Calculated properties

orthorhombic Cl₄CuRb₂ (Cmce, orthorhombic) by HSEsol -> cell length a 15.441 angstrom, lattice constant b 7.116 angstrom, lattice parameter c 7.116 angstrom [observed: a = 15.534, b = 7.197, c = 7.187 Å (diffraction, on the paper's own axes)]
AlCu₂Mn Heusler alloy by r²SCAN+D4 -> E_f -0.23 eV per atom
TbVO4 (I41/amd) by PBE0 -> isotropic shear modulus 53.4 GPa, isotropic Young's modulus 142 GPa, orientation-averaged Poisson's ratio 0.330, c11 250 GPa, c12 45.7 GPa, c13 88.2 GPa [observed: C11 = 240 GPa, C12 = 55 GPa]
orthorhombic BaCoF₄ (Cmc2₁, orthorhombic) by B3LYP -> Co spin moment 2.62 μ_B [observed: ordered moment = 3.4 μB (for Co, 4.7 K)]
B1 OSr by revPBE -> ωTO(Γ) 177 cm⁻¹ [observed: zone-centre TO phonon = 229 cm⁻¹]
chalcopyrite ZnSnP2 (I-42d) by DFT (PBE) (remark: the highest of several in any direction) -> νLO(Γ) 340 cm⁻¹
rhombohedral AgO₃Ta (R3c, rhombohedral) by BLYP -> E_f -2.12 eV per atom
Pd2TiIn (Fm-3m) by DFT (r2SCAN) -> binding energy per atom relative to free atoms 4.44 eV per atom